First-principles data

Within PBE+U, FeVNaF7 [Cmcm] is found to have a mean atomic volume of 12.8 Å3/atom.
Bi5SbAs6 [Cm] was studied in PBE, where its mean atomic volume equals 29.1 Å3/atom.
MoTaC2 [P4/mmm] (+1% strain applied along the [110] axis) was studied in PET-MAD-S 1.6 (machine-learned potential), where its mean atomic volume equals 10.8 Å3/atom.
AlCu2Ir [R3m] (at p = 2.5 GPa) was studied in LDA, where its mean atomic volume equals 12.2 Å3/atom.
Within PBE, Zn3Mg4O7 [R3m] (ε_biax = +1% in the (0001) plane) is found to have a mean atomic volume of 10.0 Å3/atom.
Within PET-OMat-S (machine-learned potential), wolframite-type WMgO4 is found to have a mean atomic volume of 11.5 Å3/atom. When WMgO4 (P2/c) is measured, the volume is 11.00 Å³/atom (diffraction).
Within PBEsol, MoN [F-43m] is found to have a mean atomic volume of 12.2 Å3/atom. In experiments on MoN (P63mc), the volume is 10.01 Å³/atom (diffraction).
Within BLYP, CsCl-type AuMg is found to have a mean atomic volume of 18.6 Å3/atom. Measurements on it find a volume of 17.31 Å³/atom (diffraction).